Simulation summary

At the r2SCAN level, strontium pyrotantalate in Cmc2_1 (remark: without LO-TO splitting) shows a highest zone-center phonon of 877 cm-1.
At the r²SCAN with the coupling to phonons level, LuAu2 in I4/mmm shows a Sommerfeld coefficient γ in r2SCAN of 2.59 mJ/(mol K²).
According to PET-OMAD, AgZn3 in P6_3/mmc has a rise of pressure for each kelvin at fixed volume and 300 K by a learned potential of 2.25 MPa/K.
At the r2SCAN level, BaNbCoAs2 in I-4m2 shows a calculated band gap of 0.00 eV.
At the r2SCAN level, Mo2ReAlSi5 in I4mm shows a volume of 13.4 Å³/atom.
According to HSE06, CsLuO2 in R3 has a calculated band gap of 4.04 eV.
As measured, CaO2 (I4/mmm) has a formation enthalpy of -659.4 kJ/mol (298 K). At the HSE06 level, calcium peroxide in Pnma shows a formation energy of -1.86 eV/atom.
According to r2SCAN, YZn2Al in Fm-3m has a magnetic moment of 0.00 μB/atom.
At the r2SCAN level, Sr2MnZnSb2F2 in P-4m2 shows a density-of-states mass of the electrons of 0.84 mₑ, an electron mass in the lightest direction of 0.36 mₑ, an electron mass in the heaviest direction of 2.72 mₑ, an electrons' distance to the next band at their edge of 0.04 eV, a density-of-states mass of the holes of 1.01 mₑ and a hole mass in the lightest direction of 0.24 mₑ.
According to r²SCAN, static, by perturbation theory, Cs2LiPO4 in Cmc21 has a powder's static d of 1.13 pm/V and a static d for like polarisations in the best direction of 1.64 pm/V.
At the PBEsol level, diruthenium phosphide in Fm-3m shows a formation energy of -0.34 eV/atom.
At the r2SCAN level, Fe3CuN in Pm-3m shows a lead of parallel spins over the best other order of 21 meV per magnetic atom.
According to PBEsol, CaNi2Ge2 in I4/mmm has a logarithmic mean energy of the phonons that couple of 13.0 meV, a London penetration depth without defects of 44 nm, a coherence length without defects of 2077 nm and a product of λ and the phonons' mean square energy of 120 meV².
According to r2SCAN, silver antimonate in R-3c (temperature: 300) has a lattice thermal conductivity in its best direction at 300 K by the Boltzmann equation in r2SCAN of 7.38 W/(m K), a lattice thermal conductivity in its worst direction at 300 K by the Boltzmann equation in r2SCAN of 7.05 W/(m K), a ratio of the best direction's lattice thermal conductivity to the worst's at 300 K by the Boltzmann equation in r2SCAN of 1.05, a mean lattice thermal conductivity with one isotope of each element at 300 K by the Boltzmann equation in r2SCAN of 7.19 W/(m K), a mean width of the phonons, as a share of their frequency, in r2SCAN at 300 K of 2.2 % and a share of the lattice thermal conductivity that is tunnelling between modes at 300 K by the Boltzmann equation in r2SCAN of 6 %.
At the PBEsol, from the optical spectrum level, LiMoO3 in R3c (wavelength: 633, thickness: 10) shows a plasma energy of the free electrons of 4.67 eV.
As measured, LiVO3 (C2/c) has a band gap of 3.1 eV (powder, 295 K, diffuse reflectance). At the HSE06 level, lithium metavanadate in R3c shows a calculated band gap of 3.76 eV.